First-principles data

formula, symmetry, functional, remark, V/N [Å³/atom], experimental value
CaAgCuSi₂, I4̄m2, PET-OMat-S (machine-learned potential), -, 17.9, -
SrOsO₃, C2/m, MACE-MPA-0 (machine-learned potential), -, 15.8, -
Pt₃AuZn₂, P4/mmm, DFT-PBEsol, -, 14.6, -
tetragonal antiperovskite Li₂HOCl, -, SevenNet-l3i5+D3(BJ) (machine-learned potential), -, 10.9, -
AlInGa₁₀P₈As₄, Cm, DFT-PBEsol, -, 21.4, -
Nb3VTe8, R-3m, r2SCAN+D3(BJ), not the ground state, 27.4, -
ZrTiSiGe, Pm, DFT-r2SCAN, -, 16.8, -
InGa₂Al₂BAs₆, Cm, DFT-r2SCAN, -, 22.1, -
Sr₄BiBr₅, C2/m, DFT-r2SCAN, -, 39.2, -
NbRh, P2₁/m, PET-OMAD-S (machine-learned potential), -, 15.5, NbRh (P4/mmm): volume = 15.38 Å³/atom (diffraction)
Pt₄Ag, I4/m, r2SCAN+rVV10, -, 15.4, -
ScTaS₄, P2/m, HSE06+D3, -, 21.6, -